{"formula": "Tl2Cu2SnS4", "sg": "#72", "xc": "PBEsol", "calculated E_gap [eV]": 0.00, "measured": "band gap = 1.4 eV (powder)"}
{"formula": "Tl4PbTe3", "sg": "#140", "case": "on the r2SCAN+rVV10 structure", "xc": "HSE06 with spin-orbit coupling", "calculated E_gap [eV]": 0.09, "measured": "band gap = 0.19 eV (tetragonal, single crystal, ellipsometry / UV-vis diffuse reflectance)"}
{"formula": "ZnSeO3", "sg": "Pbca", "xc": "r2SCAN+D3", "calculated E_gap [eV]": 4.71}
{"formula": "CdP4", "sg": "#14", "case": "on the r2SCAN structure", "xc": "r2SCAN0", "calculated E_gap [eV]": 1.77, "measured": "band gap = 1.0 eV (monoclinic)"}
{"formula": "K3SmAs2S8", "sg": "#15", "case": "on the r2SCAN+rVV10 structure", "xc": "G₀W₀@PBE", "remark": "4f levels left out", "calculated E_gap [eV]": 3.28, "measured": "band gap = 2.2 eV (UV/vis/NIR spectroscopy)"}
{"formula": "SbSBr", "sg": "#62", "xc": "PBE0", "calculated E_gap [eV]": 3.15, "measured": "optical gap = 2.2 eV (approximate, light absorption)"}
{"formula": "orthorhombic LaRhO3", "xc": "HSE06", "calculated E_gap [eV]": 2.17, "measured": "band gap = 1.6 eV (perovskite, approximate value)"}
{"formula": "lillianite Pb3Bi2S6", "xc": "LAK", "remark": "it relaxed far from the starting structure", "calculated E_gap [eV]": 1.36}
{"formula": "Th2Se5", "sg": "#60", "xc": "PBE0", "calculated E_gap [eV]": 2.09}
{"formula": "MgO", "case": "on the r2SCAN structure", "xc": "HSE06", "calculated E_gap [eV]": 6.54, "measured": "band gap = 8.0 eV (probably optical gap)"}
{"formula": "K2ZnSn2Se6", "sg": "#130", "case": "on the r2SCAN+rVV10 structure", "xc": "HSE06", "calculated E_gap [eV]": 2.50, "measured": "K2ZnSn2Se6 (tetragonal): band gap = 1.71 eV"}
{"formula": "pyrite-type SiP2", "sg": "Pa-3", "xc": "r2SCAN-L", "calculated E_gap [eV]": 0.00, "measured": "SiP2 (phase not stated): band gap = 2.0 eV"}
{"formula": "NaB15", "sg": "#74", "xc": "B3LYP", "calculated E_gap [eV]": 1.15}
{"formula": "K2Te", "sg": "#225", "case": "on the r2SCAN+rVV10 structure", "xc": "G₀W₀@r2SCAN", "calculated E_gap [eV]": 4.02}
{"formula": "TlSe-type TlInTe2", "case": "on the r2SCAN+rVV10 structure", "xc": "G₀W₀@r2SCAN", "calculated E_gap [eV]": 1.21, "measured": "band gap = 0.86 eV (indirect)"}
{"formula": "alpha-Zn3P2", "sg": "#137", "xc": "HSE06", "calculated E_gap [eV]": 1.17, "measured": "band gap = 1.5 eV (tetragonal, direct)"}